r²SCAN gives ordered Sn₀.₅Ge₀.₅ (Pmma) (+2.25% shear strain between [100] and [010]) a min. optical phonon freq. at Γ (imag. as negative) of 53.51 cm^-1.

r²SCAN gives AlCoAg₂ (P4/mmm) a min. optical phonon freq. at Γ (imag. as negative) of 87.35 cm^-1.

r²SCAN gives B2 RuHf (Pm-3m) (-3% biaxial strain in the (110) plane) a min. optical phonon freq. at Γ (imag. as negative) of 168.3 cm^-1.

GGA-PBEsol gives GaAlN2 (P4/mmm) (-1.6% biaxial strain in the (001) plane) a min. optical phonon freq. at Γ (imag. as negative) of 234.4 cm^-1, an orientationally averaged electronic relative permittivity εr,∞ of 6.365, a long-wavelength index of refraction (isotropic average) of 2.523 and an extraordinary minus ordinary refractive index of 0.044. Measurements on Al0.5Ga0.5N (alloy, P63mc) find an electronic permittivity of 4.4 (film, in the basal plane, infrared ellipsometry).

TPSS predicts that a sheet of Si has a min. optical phonon freq. at Γ (imag. as negative) of -113.5 cm^-1.

GGA-PBEsol predicts that CSi₂N₄ (P2₁/m) (+2% uniaxial strain along [010], other dimensions held) has a min. optical phonon freq. at Γ (imag. as negative) of -254.9 cm^-1.

DFT-LDA gives ZnPbTe₂ (P-4m2) a min. optical phonon freq. at Γ (imag. as negative) of 28.84 cm^-1.

rev-vdW-DF2 gives CdI2-type PtSe₂ a min. optical phonon freq. at Γ (imag. as negative) of 163.0 cm^-1.

PET-OMat-S+D3(BJ) (machine-learned potential) gives NbAgO₃ (C2/m) a min. optical phonon freq. at Γ (imag. as negative) of -79.54 cm^-1.

GGA-PBEsol predicts that a sheet of As₂Se₃ (+1.6% uniaxial strain along a shortest lattice vector, other dimensions held) has a min. optical phonon freq. at Γ (imag. as negative) of 22.98 cm^-1.

r²SCAN predicts that NiAs-type NiSb (-1% uniaxial strain along [0001]) has a min. optical phonon freq. at Γ (imag. as negative) of 129.9 cm^-1.

GGA-PBE predicts that In₄CuPd (I422) has a min. optical phonon freq. at Γ (imag. as negative) of 72.60 cm^-1.

PET-MAD-S 1.6 (machine-learned potential) predicts that CdAg₂Li (Fm-3m) has a min. optical phonon freq. at Γ (imag. as negative) of 89.98 cm^-1.

GGA-PBEsol gives ordered Ge₀.₂₅Si₀.₇₅ (R3m) a min. optical phonon freq. at Γ (imag. as negative) of 89.99 cm^-1.

GGA-PBEsol predicts that Zn₂Na₂SiSe (P4mm) has a min. optical phonon freq. at Γ (imag. as negative) of 37.61 cm^-1.

GGA-PBEsol predicts that Al₃Ga₂InN₆ (Pm) has a min. optical phonon freq. at Γ (imag. as negative) of 100.4 cm^-1.